Calculated properties

Calculations on Zn2SbI (space group P-6m2, no. 187) (at 0.5 gigapascals) with rVV10 yield a volume of 26.4 A^3/atom.
Calculations on Mg3Hg5Se2Te6 (space group R3m, no. 160) with PET-OMat-S (machine-learned potential) yield a frequency of the lowest Γ-point optical mode (negative values denote imaginary frequencies) of 12.08 cm-1.
In the lab, In (I4/mmm) shows a volume of 25.49 Å³/atom (diffraction). Calculations on In (space group I41/amd) with LDA yield a volume of 25.1 A^3/atom.
With MACE-MPA-0 (machine-learned potential), we obtain for NaLiAl2O4 (space group Pc, no. 7) (remark: without LO-TO splitting) a maximum zone-center phonon frequency (no LO-TO splitting) of 839 cm-1.
With PBEsol, we obtain for nickel bismuthide (space group Fm-3m, no. 225) a DOS near E_F (about ±0.2 eV) of 0.644 states/eV per atom and a mean carrier speed at the Fermi energy of 8.495 10⁵ m/s.
Measurements on InN (P63mc) find a volume of 15.39 Å³/atom (diffraction). Calculations on InN (space group F-43m) with PBE yield a volume of 16.1 A^3/atom.
Calculations on Ta3NbN4O4 (space group Cm, no. 8) with HSE06@PBE yield a theoretical energy band gap of 3.38 eV.
With rev-vdW-DF2, we obtain for MoSTe (space group R3m, no. 160) ((0001) biaxial strain, ε = +1.2%) a theoretical smallest direct gap of 1.238 eV.